When O4 Ta1 V1 (space group P-421m, tetragonal) is calculated with PET-OMat-S (machine-learned potential), the lowest optical phonon at the zone centre (negative if imaginary) is 123.6 cm⁻¹.
We ran RPBE on tungsten carbide (space group P63mc, hexagonal) and found that its volume is 13 Å³/atom. Experiment gives WC (P-6m2) a volume of 10.38 Å³/atom (300 K, diffraction).
When ordered GeSe0.5Te0.5 (space group P4/mmm, tetragonal) is calculated with DFT (PBEsol), the elastic constant C44 is 20.79 GPa, the Poisson's ratio (Hill average) is 0.205, the longitudinal speed of sound in a polycrystal is 4.134 km/s, the transverse speed of sound in a polycrystal is 2.519 km/s and the elastic Debye temperature is 285.1 K.
We ran DFT (PBEsol) on bismuth arsenide (space group R3m, rhombohedral) and found that its volume is 27 Å³/atom.